Calculated properties

AgCu4Sn (space group F-43m, No. 216) was studied in r²SCAN, where its cell volume per atom equals 14.2 Å³ per atom.

Within r²SCAN, Ga4AlN2As3 (space group R3m, No. 160) (-1% biaxial strain in the (0001) plane) is found to have an out-of-plane strain ε⊥ for the (0001) orientation of 0.488 %.

CdHg2Zn2S5 (space group C2221, No. 20) was studied in r²SCAN, where its E_form equals -0.61 eV atom⁻¹.

MnReIr8 (space group P4/m, No. 83) (spins up-up-down) was studied in r²SCAN, where its theoretical electronic band gap equals 0.00 eV.

Experiment gives unstrained MgVO3 (Cmmm) a volume of 13.88 Å³/atom (diffraction). Within GGA-PBEsol, MgVO3 (space group Cmcm, No. 63) (+0.8% biaxial strain in the (100) plane) is found to have a cell volume per atom of 14.0 Å³ per atom.

Within GGA-PBEsol, Rb2Na2Au2SbP (space group Pm, No. 6) is found to have an E_form of -0.42 eV atom⁻¹.

Within GGA-PBEsol, CrCuNi2 (space group F222, No. 22) is found to have an E_form of 0.10 eV atom⁻¹.

Rh4Co2In2BC (space group I4/mmm, No. 139) was studied in PET-OMat-S (machine-learned potential), where its single-crystal elastic constant C44 equals 72.28 GPa, its isotropic Poisson ratio (VRH) equals 0.309, its longitudinal sound speed in the polycrystalline material equals 5.552 km s⁻¹, its polycrystalline shear wave velocity equals 2.918 km s⁻¹ and its Debye temperature from elastic constants equals 410.7 K.